W₅Ge₃ (space group I4/mcm) | r2SCAN meta-GGA | volume 15.1 Å³ per atom
MoOsB2 (space group Pmc21) | r2SCAN meta-GGA | D_calc 12.67 g/cm3 | energy above the lowest-energy combination of other phases 223 meV/atom | E_coh 6.70 eV/atom | density of states at the Fermi level 0.48 per eV per atom
RbAsSeS5 (space group Pmn21) | r²SCAN+rVV10 | calculated band gap 2.08 eV
Hf₃Ca₈GeO₁₆ (space group P2₁/m) | HSEsol | D_calc 5.51 g/cm3
TaAgF₆ (space group Ia3̄) | r²SCAN+rVV10 | volume 14.1 Å³ per atom; vs observed: TaAgF6 (P42/mcm): volume 14.98 Å³/atom (diffraction)
In₂AsO₄I (space group P1̄) | r²SCAN+rVV10 | D_calc 5.41 g/cm3 | energy above the lowest-energy combination of other phases 26 meV/atom | E_coh 4.14 eV/atom
Bi₂Zr₁₀CaSrN₅ (space group Imm2), compare: mixture | BEEF-vdW against the same mixture relaxed again | BEEF-vdW energy relative to the mixture of competing phases 35 meV/atom
RaMgF4 (space group Cmcm), (010) surface | r²SCAN+rVV10 | surface formation energy 0.45 J/m^2
Ca₂Ba₃Si₂N₆ (space group C2/c) | r2SCAN meta-GGA | volume 17.2 Å³ per atom
V₃Ca₃Sr₂O₁₃ (space group P1) | r²SCAN+rVV10 | energy above the lowest-energy combination of other phases 8 meV/atom
Ga₅Zn₄CsSe₁₂ (space group P1) | r²SCAN+rVV10 | D_calc 5.16 g/cm3 | energy above the lowest-energy combination of other phases -8 meV/atom | E_coh 3.36 eV/atom
Zn₃B₂O₆ (space group Pnnm) | r2SCAN meta-GGA | shallow-donor binding energy in the hydrogenic effective-mass approximation 57.7 meV | effective Bohr radius of a hydrogenic donor 11.0 angstrom | effective static dielectric constant seen by a point charge 11.5